| crystal | space group | case | theory | remark | result | lab value |
|---|---|---|---|---|---|---|
| rhombohedral Fe3Ni(0001) surface | R-3m | 4.8 Å thick film | DFT (PBEsol) | - | surface energy per unit area 2.87 J/m2 | - |
| tetragonal Zr5Fe4Rh(101) surface | P4/mmm | 12.4 Å thick film | hybrid DFT (HSE06) | - | theoretical band gap 0.00 eV | - |
| tetragonal NiAu2Zn3 | P4/mmm | - | DFT (PBEsol) | - | electronic density of states near the Fermi level (within about 0.4 eV) 0.352 states/eV per atom; G_H 27.30 GPa; isotropic Young's modulus in the Voigt–Reuss–Hill (VRH) scheme 77.22 GPa; C11 157.7 GPa; C12 151.0 GPa; C13 141.9 GPa | - |
| monoclinic Ba3IrO6 | C2/m | - | DFT (r2SCAN) | not the ground state | average volume per atom 16.8 A^3/atom | - |
| monoclinic ordered Sn0.25Ge0.75O2 | C2/m | Fe_Ge (site 2 of 2), 1 of 9 replaced | PBE0-1/3 | doubtful: the run may have ended in a false, metastable or unconverged electronic or spin state | theoretical widest gap in the density of states around E_F 3.338 eV; theoretical E_gap (HOMO-LUMO) 3.338 eV; total magnetization of the cell 2 μB; maximum site-projected spin moment 1.968 μB | - |
| orthorhombic BaScAuTe3 | Cmcm | - | PET-MAD-S 1.6 (machine-learned potential) | without LO-TO splitting | maximum zone-center phonon frequency (no LO-TO splitting) 206 1/cm | - |
| rhombohedral SnGe4SSe4(11-20) surface | R3m | 3.9 Å thick film | HISS | - | theoretical band gap 1.75 eV | - |
| triclinic BaAgF5 | P-1 | V_F^0 (site 2 of 5), relative to the pure elements, supercell of 28 atoms | r2SCAN+D3(BJ) | - | defect formation energy 2.16 eV | - |
| tetragonal Ti2MnIr2CoAl2 | P-4m2 | Zn_Mn, 1 of 4 replaced | BEEF-vdW | doubtful: it includes the strain energy of another functional's geometry | substitution energy E_sub 0.85 eV | - |
| monoclinic Mg2ZnO3 | C2/c | - | DFT (PBEsol) | - | unit cell dimension a 5.184 angstrom; lattice parameter b 8.968 angstrom; lattice constant c 5.191 angstrom; density 4.734 g cm⁻³; nearest-neighbor distance averaged over all atoms 2.100 angstrom; conventional unit-cell parameter β 109.6 ° | - |
| tetragonal Sr4PbS5(100) surface | I4/mmm | 8.4 Å thick film | GAM | - | surface energy per unit area 0.68 J/m2 | - |
| tetragonal Pt2AuGa2(100) surface | P4/mbm | 14.8 Å thick film | r2SCAN+D3(BJ)-ATM | - | electron work function 4.94 eV | - |
| rhombohedral ZnGaAsS(11-20) surface | R3m | 13.7 Å thick film | hybrid DFT (HSE06) | - | surface energy per unit area 0.54 J/m2 | - |
| rhombohedral RuPt(11-20) surface | R-3m | 6.8 Å thick film | DFT (PBEsol) | - | surface energy per unit area 2.71 J/m2 | - |
| delafossite copper gallium oxide | R-3m | Mn_Cu, dopant: Mn, 25% | hybrid DFT (HSE06) | doubtful: the moment doesn't fit the electron count, so bands are partly filled on this k-mesh | theoretical widest gap in the density of states around E_F 1.312 eV; theoretical E_gap (HOMO-LUMO) 0.000 eV; total magnetization of the cell 4.25 μB; maximum site-projected spin moment 3.797 μB | undoped CuGaO2 (R-3m): band gap = 2.55 eV (powder, optical absorption) |
| double perovskite Ca2NiWO6(010) surface | - | 11.0 Å thick film | r2SCAN+rVV10 | - | maximum site-projected spin moment 1.674 μB | - |
| TiBr2I | Ama2 | - | PBEsol+DMFT | - | maximum long-time d-shell magnetic moment in the paramagnetic phase 0.667 μB; maximum short-time (τ = 0) d-shell moment 1.498 μB | - |
| orthorhombic CdZn4Se3Te2 | Imm2 | - | N12-SX | - | theoretical band gap 1.87 eV | - |
| trigonal NiCu2(0001) surface | P-3m1 | 12.2 Å thick film | HSE12s | doubtful: the run may have ended in a false, metastable or unconverged electronic or spin state | electronic density of states near the Fermi level (within about 0.2 eV) 0.416 states/eV per atom | - |
| rhombohedral WPt5(10-10) surface | R32 | 6.9 Å thick film | DFT-LDA | - | electronic density of states near the Fermi level (within about 0.2 eV) 0.973 states/eV per atom | - |
| orthorhombic Ag2Cu(110) surface | Fmmm | 7.6 Å thick film | SevenNet-l3i5 (machine-learned potential) | - | surface energy per unit area 1.07 J/m2 | - |
| triclinic Ba2CaAl2P4 | P-1 | Lu_Ca, 1 of 4 replaced | DFT (r2SCAN) | - | substitution energy E_sub -0.09 eV | - |
| PdNi4 | - | (110) film, about 8 Å thick ({210} on the underlying cubic axes), with Fe for the outermost Ni | PBEsol+DMFT | - | maximum long-time d-shell magnetic moment in the paramagnetic phase 2.922 μB; maximum short-time (τ = 0) d-shell moment 3.012 μB | - |
| trigonal BaRhBiO6 | P312 | Rh_i^0, supercell of 27 atoms | DFT (PBEsol) | - | total magnetization of the cell 3 μB; maximum site-projected spin moment 0.504 μB | - |